Calculated properties

When NaHTa2O6 (R3) is calculated with vdW-DF (remark: doubtful: it includes the strain energy of another functional's geometry), the energy of formation is -2.42 eV/atom.
When Li5AgCl6 (C2/m) (-2% biaxial strain in the (010) plane) is calculated with DFT (LDA), the volume is 15.8 Å³/atom.
When BaCaZr2O6 (P4/mmm) (at 12 GPa) is calculated with DFT-PBE, the change in volume is -6.612 %.
We ran PET-OMat-S (machine-learned potential) on rhombohedral AgVTe2 (R-3m) (remark: not the ground state) and found that its energy of formation is -0.11 eV/atom.
When BaHfInSi2 (Cmmm) is calculated with PET-OMAD-S (machine-learned potential), the shear modulus (Hill average) is 21.58 GPa, the Young's modulus (Hill average) is 57.67 GPa, the Poisson's ratio (Hill average) is 0.336, the longitudinal speed of sound in a polycrystal is 3.555 km/s, the transverse speed of sound in a polycrystal is 1.767 km/s and the elastic Debye temperature is 206.4 K.
We ran rigid-ion Morse (force field) on SnO2 (P6222) and found that its volume is 24.0 Å³/atom. In experiments on SnO2 (P42/mnm), the volume is 11.92 Å³/atom (diffraction).
When monoclinic ordered PtPdSi1.5Ge0.5 (Pm) is calculated with PET-OMat-S (machine-learned potential), the energy of formation is -0.56 eV/atom.
When rhombohedral Hf3Sn3N8 (R-3m) (+2% biaxial strain in the (11-20) plane, other dimensions held) is calculated with r²SCAN+rVV10, the computed smallest direct gap is 0.374 eV.
We ran PBE+D3 on rhombohedral ordered AlSe0.5S0.5 (R3m) and found that its mean electron mass is 0.47 m_e.
When a sheet of SnP2S6 (+2% biaxial strain in its plane) is calculated with DFT-PBE, the mean distance to the nearest neighbour is 2.118 Å, the height between the outermost atoms is 3.383 Å, the shortest distance from Sn to its first shell of neighbours is 2.633 Å and the longest distance from Sn to its first shell of neighbours is 2.633 Å.
When layered hexagonal AlN (P63/mmc) is calculated with B3LYP, the computed band gap is 5.18 eV. In experiments on AlN (phase not stated), the band gap is 6.2 eV (298 K, second group's measurement, ±0.1 eV, optical absorption).
When PtAu (R-3m) is calculated with DFT-PBE, the lattice constant a is 2.856 Å, the lattice constant c is 14.27 Å, the density is 19.37 g/cm³, the mean distance to the nearest neighbour is 2.856 Å and the shortest distance from Au to another atom is 2.856 Å.
When trigonal ScGaSb2 (P3m1) is calculated with rSCAN, the computed smallest direct gap is 0.817 eV.
When cubic Sr2NbGaO6 (Fm-3m) is calculated with HSE06@PBE, the computed smallest direct gap is 5.272 eV. When Sr2NbGaO6 (I4/m) is measured, the band gap is 3.8 eV (powder, diffuse reflectance).
We ran PET-OMat-S (machine-learned potential) on TaMn3Zn4 (Cmmm) (+1.5% biaxial strain in the (100) plane) and found that its volume is 14.3 Å³/atom.
We ran DFT-r2SCAN on rhombohedral ordered Sc0.8In0.2N (R-3m) (-0.75% uniaxial strain along [11-20]) and found that its computed smallest direct gap is 1.731 eV.
When tetragonal Pb3Zr2Se7 (I4/mmm) is calculated with DFT-PBE (remark: doubtful: it includes the strain energy of another functional's geometry), the energy of formation is -0.69 eV/atom.
When rhombohedral AlBSb2 (R3m) is calculated with r²SCAN+D3(BJ), the volume is 23.5 Å³/atom.
When Mg2SeTe (Pmn21) is calculated with SevenNet-0 (machine-learned potential), the energy of formation is -1.06 eV/atom.
When TbYAl4 (P6/mmm) (+1.2% biaxial strain in the (11-20) plane) is calculated with DFT-PBEsol, the net moment is 1.01 μB/atom.
We ran DFT-PBE on monoclinic Cd3HgZn2S6 (Cm) (+2.4% uniaxial strain along [100]) and found that its hole mass (harmonic mean over directions) is 0.317 m_e, its energy relative to the unstrained cell is 2.404 meV/atom and its uniaxial stress, positive in tension is 1.414 GPa.
We ran GW (G₀W₀@PBE) on trigonal ordered Sn0.2Si0.8C (P3m1) and found that its computed smallest direct gap is 3.390 eV.
When orthorhombic TiSiO4 (Cmmm) is calculated with DFT-PBE, the mean electron mass is 0.83 m_e.
When cubic ordered K0.5Rb0.5MnF3 (Fm-3m) is calculated with rSCAN, the net moment is 0.00 μB/atom.